We ran GGA-PBEsol on orthorhombic YSc₂InN₄ (Pmmm, orthorhombic) (under biaxial strain of +2% in the (100) plane) and found that its atomic volume is 12.7 A^3/atom.

We ran GGA-PBEsol on rhombohedral ScAlO₃ (R32, rhombohedral) (under biaxial strain of -0.75% in the (11-20) plane) and found that its atomic volume is 10.0 A^3/atom. In experiments on unstrained ScAlO3 (Pnma), the volume is 9.30 Å³/atom (293 K, diffraction).

When trigonal InAl₂P₃ (P3m1, trigonal) is calculated with revPBE, the atomic volume is 23.0 A^3/atom.

We ran PET-OMAD-S (machine-learned potential) on trigonal BeZn₃S₄ (P3m1, trigonal) and found that its atomic volume is 18.0 A^3/atom.